Computed values

Q: What does MACE-MPA-0 (machine-learned potential) give for TmAgTe2 (R-3m)?
A: The G_Hill is 9.52 GPa, the E_VRH is 26.65 GPa, the single-crystal elastic constant C11 is 73.35 GPa, the single-crystal elastic constant C12 is 32.91 GPa, the single-crystal elastic constant C13 is 31.41 GPa and the single-crystal elastic constant C33 is 60.47 GPa.

Task: estimate the PET-OMat-S (machine-learned potential) result for N₅SiZr₄ (R-3m).
Answer: G_Hill 125.4 GPa, E_VRH 318.0 GPa, single-crystal elastic constant C11 362.4 GPa, single-crystal elastic constant C12 163.3 GPa, single-crystal elastic constant C13 146.9 GPa and single-crystal elastic constant C33 415.0 GPa

Q: What does PET-OMat-S (machine-learned potential) give for CaCu₄Mg₄Sr (P-1)?
A: The G_Hill is 17.33 GPa, the E_VRH is 45.46 GPa, the Poisson's ratio (Voigt–Reuss–Hill average) is 0.312, the polycrystalline longitudinal elastic wave velocity v_l is 4.211 km/s, the transverse wave speed c_T in a polycrystalline solid is 2.203 km/s and the Debye temperature derived from elastic moduli is 260.7 K.

Q: What does r2SCAN meta-GGA give for AgO₂Sc (P6₃/mmc) (keeping the LuAgO₂ lattice)?
A: The G_Hill is 40.19 GPa, the E_VRH is 103.2 GPa, the single-crystal elastic constant C11 is 137.8 GPa, the single-crystal elastic constant C12 is 31.81 GPa and the single-crystal elastic constant C13 is 42.60 GPa.

Task: estimate the optB88-vdW result for NaZnP (P-6m2).
Answer: G_Hill 17.31 GPa, E_VRH 45.51 GPa, single-crystal elastic constant C11 143.1 GPa, single-crystal elastic constant C12 49.98 GPa and single-crystal elastic constant C13 1.28 GPa

Q: What does MACE-MPA-0 (machine-learned potential) give for Mo₄Nb₂W₃ (P-3m1)?
A: The G_Hill is 126.0 GPa, the E_VRH is 334.7 GPa, the single-crystal elastic constant C11 is 484.1 GPa, the single-crystal elastic constant C12 is 231.3 GPa, the single-crystal elastic constant C13 is 259.4 GPa and the single-crystal elastic constant C33 is 448.4 GPa.

Q: What does PET-OMat-S (machine-learned potential) give for CaCu₄In₂Sn (R-3m)?
A: The G_Hill is 10.53 GPa, the E_VRH is 29.65 GPa, the single-crystal elastic constant C11 is 106.0 GPa, the single-crystal elastic constant C12 is 65.23 GPa, the single-crystal elastic constant C13 is 29.26 GPa and the single-crystal elastic constant C33 is 60.89 GPa.

Task: estimate the PET-OMAD-S (machine-learned potential) result for InNaSb (P1).
Answer: G_Hill 8.39 GPa, E_VRH 22.50 GPa, Poisson's ratio (Voigt–Reuss–Hill average) 0.341, polycrystalline longitudinal elastic wave velocity v_l 2.708 km/s, transverse wave speed c_T in a polycrystalline solid 1.331 km/s and Debye temperature derived from elastic moduli 142.7 K

Q: What does MACE-MPA-0 (machine-learned potential) give for O₄YYb (Cm)?
A: The G_Hill is 42.03 GPa, the E_VRH is 112.0 GPa, the Poisson's ratio (Voigt–Reuss–Hill average) is 0.333, the polycrystalline longitudinal elastic wave velocity v_l is 4.995 km/s, the transverse wave speed c_T in a polycrystalline solid is 2.501 km/s and the Debye temperature derived from elastic moduli is 351.4 K.

Task: estimate the DFT (PBEsol) result for RbClF6 (R-3m).
Answer: G_Hill 6.40 GPa, E_VRH 16.71 GPa, single-crystal elastic constant C11 24.67 GPa, single-crystal elastic constant C12 10.11 GPa and single-crystal elastic constant C13 7.75 GPa

Task: estimate the SevenNet-l3i5 (machine-learned potential) result for Co₃Pt₈ (C2/m).
Answer: G_Hill 74.09 GPa, E_VRH 201.0 GPa, Poisson's ratio (Voigt–Reuss–Hill average) 0.357, polycrystalline longitudinal elastic wave velocity v_l 4.295 km/s, transverse wave speed c_T in a polycrystalline solid 2.027 km/s and Debye temperature derived from elastic moduli 278.2 K

Q: What does MACE-MPA-0 (machine-learned potential) give for Zr2In (Cmcm)?
A: The G_Hill is 37.31 GPa, the E_VRH is 98.80 GPa, the Poisson's ratio (Voigt–Reuss–Hill average) is 0.324, the polycrystalline longitudinal elastic wave velocity v_l is 4.415 km/s, the transverse wave speed c_T in a polycrystalline solid is 2.253 km/s and the Debye temperature derived from elastic moduli is 266.7 K.

Q: What does PET-OMat-S (machine-learned potential) give for Al₂As₅Ga₂In₃N₂ (Cm)?
A: The G_Hill is 38.79 GPa, the E_VRH is 98.27 GPa, the Poisson's ratio (Voigt–Reuss–Hill average) is 0.267, the polycrystalline longitudinal elastic wave velocity v_l is 4.867 km/s, the transverse wave speed c_T in a polycrystalline solid is 2.745 km/s and the Debye temperature derived from elastic moduli is 326.1 K.

Q: What does MACE-MPA-0 (machine-learned potential) give for Li2HgSiSe3Te (Cc)?
A: The G_Hill is 11.74 GPa, the E_VRH is 30.82 GPa, the highest zone-center phonon frequency of the computed cell is 418.3 cm-1, the total energy with respect to the Cm-ordered phase is -7.821 meV/atom, the Poisson's ratio (Voigt–Reuss–Hill average) is 0.313 and the polycrystalline longitudinal elastic wave velocity v_l is 3.028 km/s.

Q: What does DFT (PBEsol) give for H₄MnNP₃S₆ (R3)?
A: The G_Hill is 12.48 GPa, the E_VRH is 31.72 GPa, the single-crystal elastic constant C11 is 64.43 GPa, the single-crystal elastic constant C12 is 18.78 GPa, the single-crystal elastic constant C13 is 9.68 GPa and the single-crystal elastic constant C33 is 25.80 GPa.

Q: What does MACE-MPA-0 (machine-learned potential) give for InRu₃Ta₈ (P4/mmm)?
A: The G_Hill is 52.35 GPa, the E_VRH is 145.1 GPa, the single-crystal elastic constant C11 is 281.5 GPa, the single-crystal elastic constant C12 is 195.2 GPa, the single-crystal elastic constant C13 is 186.0 GPa and the single-crystal elastic constant C33 is 232.1 GPa.

Task: estimate the r2SCAN meta-GGA result for wolframite-type NbO₄Sc (P2/c).
Answer: G_Hill 69.20 GPa, E_VRH 183.9 GPa, Poisson's ratio (Voigt–Reuss–Hill average) 0.329, polycrystalline longitudinal elastic wave velocity v_l 7.539 km/s and transverse wave speed c_T in a polycrystalline solid 3.804 km/s

Q: What does SevenNet-0+D3(BJ) (machine-learned potential) give for CdCs₂S₂ (Ibam)?
A: The G_Hill is 7.31 GPa, the E_VRH is 19.70 GPa, the Poisson's ratio (Voigt–Reuss–Hill average) is 0.347, the polycrystalline longitudinal elastic wave velocity v_l is 2.693 km/s, the transverse wave speed c_T in a polycrystalline solid is 1.303 km/s and the Debye temperature derived from elastic moduli is 134.4 K.

Task: estimate the MACE-MPA-0 (machine-learned potential) result for Cu₂Rh (Cmcm).
Answer: G_Hill 48.24 GPa, E_VRH 131.2 GPa, Poisson's ratio (Voigt–Reuss–Hill average) 0.359, polycrystalline longitudinal elastic wave velocity v_l 4.706 km/s, transverse wave speed c_T in a polycrystalline solid 2.204 km/s and Debye temperature derived from elastic moduli 315.7 K

Task: estimate the PET-MAD-S 1.6 (machine-learned potential) result for KLi2Pb2Cl8 (P-1).
Answer: G_Hill 4.59 GPa, E_VRH 11.91 GPa, Poisson's ratio (Voigt–Reuss–Hill average) 0.298, polycrystalline longitudinal elastic wave velocity v_l 2.226 km/s, transverse wave speed c_T in a polycrystalline solid 1.193 km/s and Debye temperature derived from elastic moduli 128.0 K

Q: What does PET-MAD-S 1.6 (machine-learned potential) give for Ge₅Si₂Sn₇ (Cm)?
A: The G_Hill is 28.00 GPa, the E_VRH is 71.10 GPa, the Poisson's ratio (Voigt–Reuss–Hill average) is 0.269, the empirical Vickers hardness estimate is 4.229 GPa, the polycrystalline longitudinal elastic wave velocity v_l is 4.117 km/s and the transverse wave speed c_T in a polycrystalline solid is 2.313 km/s.

Task: estimate the rev-vdW-DF2 result for NbP (I41md).
Answer: G_Hill 109.5 GPa, E_VRH 275.2 GPa, single-crystal elastic constant C11 329.0 GPa, single-crystal elastic constant C12 149.0 GPa, single-crystal elastic constant C13 123.9 GPa and single-crystal elastic constant C33 264.7 GPa
Measurements on it find a C11 of 350 GPa (tetragonal non-centrosymmetric, single crystal, 77 K, ultrasound pulse-echo) and a C33 of 280 GPa (tetragonal, 1.8 K, ultrasound pulse-echo with density).

Task: estimate the PET-OMat-S (machine-learned potential) result for AuCo₂PdPt₄ (P4mm).
Answer: G_Hill 62.42 GPa, E_VRH 168.6 GPa, single-crystal elastic constant C11 331.3 GPa, single-crystal elastic constant C12 100.9 GPa, single-crystal elastic constant C13 148.4 GPa and single-crystal elastic constant C33 240.4 GPa

Q: What does optPBE-vdW give for CoO₆P₂ (P-31m) (keeping the CoAs₂O₆ lattice)?
A: The G_Hill is 57.02 GPa, the E_VRH is 139.4 GPa, the single-crystal elastic constant C11 is 234.7 GPa, the single-crystal elastic constant C12 is 76.10 GPa, the single-crystal elastic constant C13 is 7.28 GPa and the single-crystal elastic constant C33 is 145.6 GPa.